Calculated properties

Ga3Pt4Dy2 (#64) | r2SCAN (remark: 4f moments left out) | magnetization M: 0.00 Bohr magnetons per atom
YSi2B2 (#139) | r2SCAN | magnetization M: 0.00 Bohr magnetons per atom
CrBa2O4F2 (#5) | r²SCAN+rVV10 | calculated bandgap energy: 3.19 eV
InCs2F5 (#65) | HSE06 | calculated bandgap energy: 6.98 eV
BaNdO4B (#155) | HSE06 (remark: 4f levels left out) | calculated E_g (direct): 4.81 eV
RuReTa2 (#225) | r2SCAN | ρ_calc: 16.91 g/cc | energy relative to competing phases: 32 meV per atom | E_coh per atom: 7.88 eV atom⁻¹ | electronic density of states at the Fermi level N(E_F): 0.64 per eV per atom
cubic CdO2 (#205) | r²SCAN with independent particles and HSE06's gap, where absorption reaches 1 per μm (remark: by direct transitions alone, 0.08 eV above the indirect gap) | absorption onset (α = 1 μm⁻¹): 3.24 eV
MoKRbO4 (#12) | r2SCAN | calculated bandgap energy: 4.85 eV
AuYSi (#187) | r2SCAN | formation enthalpy: -0.91 eV atom⁻¹
Pd5SiBi (#123) | r2SCAN | ρ_calc: 11.14 g/cc | energy relative to competing phases: 3 meV per atom | E_coh per atom: 4.38 eV atom⁻¹ | electronic density of states at the Fermi level N(E_F): 0.38 per eV per atom
PaRaO2N (#127) | r2SCAN | formation enthalpy: -2.91 eV atom⁻¹
Mo2InRbO8 (#148), temperature: 300 | r2SCAN | lattice thermal conductivity along the most conductive direction at room temperature (BTE, r2SCAN): 1.33 W/(m K) | lowest directional κ_L at room temperature (r2SCAN, phonon BTE): 0.61 W/(m K) | r2SCAN Boltzmann-transport lattice thermal conductivity anisotropy (highest/lowest direction) at room temperature: 2.18 | r2SCAN-BTE orientationally averaged lattice thermal conductivity at room temperature in the isotopically pure limit: 1.09 W/(m K) | r2SCAN BTE mode-averaged phonon linewidth normalized by frequency at room temperature: 5.2 % | fractional contribution of intermode tunnelling to κ_ph at room temperature from the phonon Boltzmann equation in r2SCAN: 25 %
LuPd3 (Pm-3m) | r2SCAN | average volume per atom: 16.6 A^3/atom; vs experiment: volume 16.43 Å³/atom (diffraction)
CuSc3C (#221) | r²SCAN+rVV10 | average volume per atom: 17.7 A^3/atom
Lu3S4 (I4/mmm) | linear response in PBEsol | EPC constant λ: 0.26
PbGeS3 (#4) | r²SCAN+rVV10 | energy relative to competing phases: 49 meV per atom
Mo3KHTe3 (#176) | r²SCAN+rVV10 | ρ_calc: 6.38 g/cc | E_coh per atom: 4.03 eV atom⁻¹
ScTl2NaF6 (#225) | HSE06 | calculated bandgap energy: 5.72 eV
GaGeTe3 (#148) | r²SCAN+rVV10 | formation enthalpy: -0.16 eV atom⁻¹
Zn2Li3NaCl8 (#1) | r²SCAN+rVV10, for one domain at 0 K | magnitude of d_33 along [001]: 32.1 pC/N
orthorhombic BeSiN2 (Pna21) | r²SCAN, of the electrons alone, at long wavelengths | refractive index: 2.067 | birefringence Δn: 0.042
ThPSe (#139) | r²SCAN+rVV10 | formation enthalpy: -1.67 eV atom⁻¹
Sn2Pt2K (#129) | r²SCAN+rVV10 | bandwidth of hyperbolic dispersion: 0.00 eV | C*_ab: 7 | CIELAB L*: 84 | colour coordinate a*: -3 | b* value: 6 | smallest principal plasma frequency ħω_p: 2.84 eV
Li2SnS2 (P-3m1) | r2SCAN | average volume per atom: 19.6 A^3/atom